Calculated properties

According to GGA-PBEsol, Ti2CSn [R-3m] has a resistivity from phonons at 300 K (in the basal plane) of 15.57 μΩ cm, a resistivity from phonons at 300 K (along c) of 33.20 μΩ cm, an electron-phonon coupling constant λ of 0.333 and an electrons' mean free path at 300 K of 6.855 nm.
At the r2SCAN+D3(BJ) level, tetragonal hydrogen [#139] (pressurized to 1 GPa) (remark: doubtful: two programs disagree under rVV10) shows a computed band gap of 9.2 eV. In experiments on H2 (solid, P63/mmc), the optical gap is 10.9 eV (electronic excitation threshold at zero pressure).
According to HSE, tetragonal Pt<sub>5</sub>GaP [#123] (uniaxially strained by -4.5% along [110]) has a density of states within about 0.2 eV of the Fermi level of 0.137 states/eV per atom, an energy relative to the unstrained cell of 39.81 meV/atom and a uniaxial stress, positive in tension of -20.37 GPa.
At the sX-LDA level, triclinic CuGeF<sub>6</sub> [#2] ((001) plane strained biaxially by -1.5%) shows a computed band gap of 7.6 eV.
At the LC-ωPBE level, monoclinic ordered In<sub>0.4</sub>Sc<sub>0.6</sub>N [#12] shows a computed band gap of 7.2 eV.
According to GGA-PBEsol, tetragonal NaSbTe<sub>2</sub> [#99] (remark: without LO-TO splitting) has a highest zone-center phonon frequency of 180 cm-1.
At the r²SCAN level, Ge2SiN4 [Imma] (-1.5% biaxial strain in the (001) plane) shows a lattice constant a of 5.594 Å, a lattice constant b of 5.621 Å, a lattice constant c of 8.153 Å, a density of 5.943 g/cm³, a mean distance to the nearest neighbour of 1.881 Å and a shortest distance from Si to its first shell of neighbours of 1.893 Å.
According to mBEEF, rutile ruthenium oxide ((001) plane strained biaxially by -2.25%) has a volume of 10 Å³/atom. Experiment gives unstrained RuO2 (P42/mnm) a volume of 10.45 Å³/atom (diffraction).
According to HSE, rhombohedral In<sub>3</sub>B<sub>2</sub>AsSb<sub>4</sub> [#160] (remark: doubtful) has a computed band gap of 0.2 eV.
At the GGA-PBEsol level, tetragonal Ti<sub>2</sub>Pt<sub>2</sub>NiCuAl<sub>2</sub> [#115] shows a lattice constant a of 4.291 Å, a lattice constant c of 6.054 Å, a density of 9.863 g/cm³, a mean distance to the nearest neighbour of 2.617 Å, a shortest distance from Ti to its first shell of neighbours of 2.608 Å and a longest distance from Ti to its first shell of neighbours of 2.644 Å.
According to LDA, tetragonal PbMg<sub>4</sub>SeTe<sub>4</sub> [#139] has a computed smallest direct gap of 0.670 eV.
At the GGA-PBEsol level, tetragonal YSc<sub>2</sub>Rh<sub>3</sub> [#123] shows a Drude plasma energy (mean over directions) of 4.413 eV, a Drude plasma energy (in the basal plane) of 4.556 eV, a Drude plasma energy (along c) of 4.113 eV, a resistivity times mean free path, ρλ (mean over directions) of 15.94 10⁻¹⁶ Ω m², a resistivity times mean free path, ρλ (in the basal plane) of 15.19 10⁻¹⁶ Ω m² and a resistivity times mean free path, ρλ (along c) of 17.70 10⁻¹⁶ Ω m².